DFT results

Calculations on Li3SbSe3 [P213, no. 198] with r²SCAN+rVV10 yield a volume of 21.2 Å³ per atom.
With r2SCAN, we obtain for Li6MgTiN4 [P-43m, no. 215] a formation energy of -0.88 eV per atom.
Calculations on CdGeN2 [Pna21] with r2SCAN yield an electronic permittivity by r2SCAN of 6.11.
Calculations on Pb2WO5 [C2/c, no. 15] with r2SCAN yield a formation energy of -1.83 eV per atom.
Calculations on Rh2Al3P [P-4m2, no. 115] with PBEsol yield a formation energy of -0.63 eV per atom.
With PBE, we obtain for TiCrRe2 [Fm-3m, no. 225] a magnetic moment of 0.00 μB per atom.
Calculations on RbAg(IO3)4 [C2, no. 5] with r2SCAN yield a formation energy of -0.44 eV per atom.
In experiments on PdIn (Pm-3m), the formation enthalpy is -122.8 kJ/mol (powder, 320 K, liquid-tin solution calorimetry). Calculations on PdIn [P6/mmm, no. 191] with r2SCAN yield a formation energy of -0.55 eV per atom.
Calculations on Zn3In2Ge3N8 [Pc, no. 7] (start: r²SCAN) with G0W0@r²SCAN yield a least direct gap by G0W0 from r2SCAN of 2.39 eV and an excess of the least direct gap over the band gap by G0W0 from r2SCAN of 0.00 eV.
With PBEsol, fully quasi-harmonic, we obtain for rock-salt ScSb [Fm-3m] a mean linear thermal expansion at 300 K in the full quasi-harmonic approximation by PBEsol of 11.2 10⁻⁶/K.
Calculations on Y5Pt4 [Pnma, no. 62] with r2SCAN yield a root-mean-square Fermi velocity of 2.13 10⁵ m/s.
With r2SCAN, we obtain for CaMg2 [P63/mmc, no. 194] a density of 1.74 g/cm³, an energy above competing phases of -54 meV/atom, a cohesive energy of 1.97 eV/atom and a states at Fermi level of 0.57 per eV per atom.
Calculations on HoCuSnCl6 [P3, no. 143] with r2SCAN yield a largest coupling of a longitudinal thickness vibration of 23.6 %, a largest longitudinal piezoelectric strain coefficient of 48.1 pC/N, a largest longitudinal piezoelectric stress coefficient of 0.87 C/m², a largest transverse coefficient e31,f of a clamped film of 0.43 C/m², a largest longitudinal piezoelectric voltage coefficient of 316.7 mV m/N and a largest harvesting figure e31,f²/ε of 1.7 GPa.
Calculations on lithium aluminum disulfide [R-3m, no. 166] with r2SCAN yield a density of 2.56 g/cm³, an energy above competing phases of 71 meV/atom and a cohesive energy of 4.17 eV/atom.
With DD-RSH-CAM with spin-orbit coupling, we obtain for Ga2S3 [Imm2] a computed excess of the least direct gap over the band gap by DD-RSH-CAM of 0.13 eV.
With r²SCAN+rVV10, calibrated, we obtain for Na4SnO3 [Cc, no. 9] an isomer shift of ¹¹⁹Sn of 1.58 mm/s.
Measurements on CaZrO3 (Pnma) find a volume of 12.87 Å³/atom (diffraction). Calculations on orthorhombic CaZrO3 [Pnma] with r2SCAN yield a volume of 12.9 Å³ per atom.
Calculations on barium metaborate [Pbcn, no. 60] with r2SCAN yield a computed least direct gap of 5.32 eV.
Calculations on ScNbS4 [P2, no. 3] with r2SCAN yield a density of 3.29 g/cm³.
With r²SCAN+rVV10, we obtain for CdTaS2 [P63/mmc] a ratio of the second-greatest to the greatest of the three principal plasma energies of 1.
In the lab, SiS2 (Ibam) shows a formation enthalpy of -250 kJ/mol (298 K, thermochemical tables). With r²SCAN+D4, we obtain for HP3-silicon(IV) sulfide a formation energy of -0.75 eV per atom.
With r²SCAN+rVV10, we obtain for schafarzikite-type MgSb2O4 a formation energy of -1.95 eV per atom.
With r²SCAN+rVV10, we obtain for NaInGeTe4 [I-4] a density of 4.91 g/cm³ and a cohesive energy of 2.97 eV/atom.
Calculations on RhPtPbSb [P3m1, no. 156] with r2SCAN yield a magnetic moment of 0.00 μB per atom.